With B1WC, we obtain for ScKTe$_{2}$ (space group P$\bar{3}$m1) (on the lattice of ScAgTe2) a calculated direct gap E$_{g}$,dir of 1.828 eV.
Calculations on wurtzite BeO (+2.25% shear strain between [1-100] and [11-20]) with PBEsol yield a calculated direct gap E$_{g}$,dir of 7.432 eV. When unstrained BeO (P63mc) is measured, the band gap is 10.4 eV.
With r2SCAN0, we obtain for MgZn$_{3}$Se$_{2}$Te$_{2}$ (space group P3m1) (at 6 GPa) a calculated direct gap E$_{g}$,dir of 2.925 eV.
Calculations on post-aragonite SrCO$_{3}$ (space group Pmmn) with HSE06 yield a calculated direct gap E$_{g}$,dir of 6.719 eV and a ΔE (vs. R3m phase) of 74.65 meV/atom.
With HSE06, we obtain for MgCd$_{4}$S$_{3}$Te$_{2}$ (space group R3m) (on the lattice of MgZn4S3Te2) a calculated direct gap E$_{g}$,dir of 1.173 eV.
Calculations on K3NaS2 (space group P-4m2) with HSE06 yield a calculated direct gap E$_{g}$,dir of 3.328 eV.
Calculations on PbGe2Si5 (space group Cm) with HSE06 yield a calculated direct gap E$_{g}$,dir of 0.787 eV.
With HSE06, we obtain for LaZnPO (space group R$\bar{3}$m) (-1.5% uniaxial strain along [11-20]) a calculated direct gap E$_{g}$,dir of 1.980 eV, a strain energy E$_{s}$ of 1.977 meV/atom and a tension-positive uniaxial stress of -2.292 GPa. When unstrained LaZnPO (P4/nmm) is measured, the band gap is 1.5 eV (approximate).
With LDA, we obtain for MgCO$_{3}$ (space group P321) a calculated direct gap E$_{g}$,dir of 5.112 eV.
With DD-r2SCANH, we obtain for MgGaAlO$_{4}$ (space group Imma) (on the lattice of MgInAlO4) a calculated direct gap E$_{g}$,dir of 6.423 eV.
With HSE06, we obtain for CdZn4S4Se (space group R3m) a calculated direct gap E$_{g}$,dir of 1.805 eV.
With SOGGA11-X, we obtain for Ba2AgN (space group R3m, no. 160) a calculated direct gap E$_{g}$,dir of 2.373 eV.
Calculations on MgAs2O6 (space group P-31m) (-2.4% uniaxial strain along [11-20], other dimensions held) with r2SCAN yield a calculated direct gap E$_{g}$,dir of 4.544 eV.
Calculations on Sr$_{2}$AuAs (space group R3m) with SCAN0 yield a calculated direct gap E$_{g}$,dir of 1.621 eV.
Calculations on SrAg$_{2}$SiSe$_{4}$ (space group I$\bar{4}$2m) with HSE06 yield a calculated direct gap E$_{g}$,dir of 1.772 eV.
With HSE06, we obtain for InAlGa2Sb4 (space group Amm2) a calculated direct gap E$_{g}$,dir of 0.718 eV.
With HSE06, we obtain for MgHgZnCdTe$_{4}$ (space group Cm) (-1% biaxial strain in the (010) plane) a calculated direct gap E$_{g}$,dir of 1.398 eV, a strain energy E$_{s}$ of 1.401 meV/atom and a ⟨σ$_{∥}$⟩ (tension positive) of -0.669 GPa.
Calculations on BaAg$_{2}$Se$_{2}$ (space group I4/mmm) with B3LYP yield a calculated direct gap E$_{g}$,dir of 1.916 eV.
With PBEsol, we obtain for Ba$_{2}$CaSbBr$_{2}$Cl (space group P4/mmm) (on the lattice of Sr2CaSbBr2Cl) a calculated direct gap E$_{g}$,dir of 0.274 eV.
Calculations on CsO (space group Cmce) (+2.25% uniaxial strain along [010], other dimensions held) with DD-r2SCANH+SOC yield a calculated direct gap E$_{g}$,dir of 4.762 eV.
Calculations on MnRe$_{3}$Ga$_{4}$Si$_{4}$ (space group I4mm) with revPBE0 yield a calculated direct gap E$_{g}$,dir of 1.903 eV.
Calculations on In5Sb3Te3 (space group Pmm2) with sX-LDA yield a calculated direct gap E$_{g}$,dir of 0.241 eV.
Calculations on Rb$_{2}$NaRhI$_{4}$Br$_{2}$ (space group C2/m) (at 4 GPa) with HSE06 yield a calculated direct gap E$_{g}$,dir of 2.114 eV.
Calculations on ilmenite-type LiNbO3 (space group R-3) (+2% biaxial strain in the (11-20) plane) with M06-SX yield a calculated direct gap E$_{g}$,dir of 6.177 eV. Measurements on unstrained LiNbO3 (R3c) find a smallest direct gap of 4.12 eV (optical absorption).
With HSE06, we obtain for Sr2PtH4 (space group I4/mmm) (-2% biaxial strain in the (001) plane) a calculated direct gap E$_{g}$,dir of 1.750 eV, a strain energy E$_{s}$ of 3.601 meV/atom and a ⟨σ$_{∥}$⟩ (tension positive) of -2.013 GPa.
With TPSS, we obtain for BeS (space group P4$_{2}$/mnm) (+1% uniaxial strain along [001], other dimensions held) a calculated direct gap E$_{g}$,dir of 4.186 eV.
Calculations on Sr$_{2}$SnO$_{4}$ (space group Cmce) with WC yield a calculated direct gap E$_{g}$,dir of 3.125 eV. In the lab, Sr2SnO4 (Cmce) shows an optical gap of 4.6 eV (roughly, at an unstated temperature, by optical absorption).
With HSE06, we obtain for Sr2GeSe4 (space group Ama2) a calculated direct gap E$_{g}$,dir of 2.750 eV. Experiment gives it a band gap of 2.0 eV (optical).
Calculations on beta-cristobalite-type GeO$_{2}$ (space group I$\bar{4}$2d) (+2.4% uniaxial strain along [001], other dimensions held) with HSE06 yield a calculated direct gap E$_{g}$,dir of 5.919 eV, a strain energy E$_{s}$ of 1.364 meV/atom and a tension-positive uniaxial stress of 1.455 GPa. When unstrained GeO2 (rutile, P42/mnm) is measured, the optical gap is 5.35 eV (direct-allowed transition).
With PBEsol0, we obtain for KMgPCl6 (space group P312) (+3.6% biaxial strain in the (10-10) plane, other dimensions held) a calculated direct gap E$_{g}$,dir of 4.918 eV.
Calculations on Hg$_{2}$Mg$_{2}$STe$_{2}$Se (space group Amm2) (on the lattice of Cd2Mg2STe2Se) with HSE06 yield a calculated direct gap E$_{g}$,dir of 1.178 eV.
With PBEsol, we obtain for CsPbCl3 (space group R-3c) a calculated direct gap E$_{g}$,dir of 2.110 eV.